Cu3Au-type Pt3Cr, +1.5% (001) biaxial strain; r²SCAN+SOC; total magnetic moment per atom: 0.76 μ_B/atom; vs measured: unstrained Pt3Cr (Cu3Au type, Pm-3m): saturation moment per atom = 0.545 μB (0 K, ordered state)
AlRuBiLaO6 [R3], pressurized to 3 GPa; BEEF-vdW; total magnetic moment per atom: 0.10 μ_B/atom
MnAl (manganese aluminum) [P4/mmm], pressurized to 10 GPa; rVV10; total magnetic moment per atom: 0.89 μ_B/atom
MgNiO2 [Pmmm], -4.5% uniaxial strain along [001], other dimensions held; TASK; total magnetic moment per atom: 0.00 μ_B/atom
ZnFe2Au [P4/mmm]; r²SCAN; total magnetic moment per atom: 1.42 μ_B/atom
Ag3CuBr4Cl4 [C2/m]; HSE06+D3(BJ); total magnetic moment per atom: 0.18 μ_B/atom
PtIr3Nd2 [R-3m]; r²SCAN; total magnetic moment per atom: 1.10 μ_B/atom
Fe2LaSbAs [Cmcm]; PBEsol+SOC; total magnetic moment per atom: 0.71 μ_B/atom
Zr6MnFe2Rh3 [Cmmm]; GGA-PBEsol (remark: doubtful: it relaxed to a cell whose proportions differ from the given one's by over 8%); total magnetic moment per atom: 0.12 μ_B/atom
Ti2Ge2O7 [C2/m], on the lattice of Ti2Si2O7; TM; total magnetic moment per atom: 0.18 μ_B/atom
ZrNiF6 [Fm-3m], +0.75% (001) biaxial strain; GGA-PBEsol; total magnetic moment per atom: 0.25 μ_B/atom
MnNb2O6 (manganese niobate) [C2/m]; AM05+U; total magnetic moment per atom: 0.56 μ_B/atom
In2MnZnF6 [Fm-3m], +2% biaxial strain in the (110) plane, other dimensions held; OFR2; total magnetic moment per atom: 0.50 μ_B/atom
GaCoMn2 [F-43m]; mBEEF; total magnetic moment per atom: 2.00 μ_B/atom; vs measured: saturation moment per atom = 0.525 μB (5 K, magnetometry)
Li7Ni [Fm-3m], with the lattice vectors of NiAg7; HISS; total magnetic moment per atom: 0.11 μ_B/atom
AuAg2Ti [Fmmm]; HSE03; total magnetic moment per atom: 0.44 μ_B/atom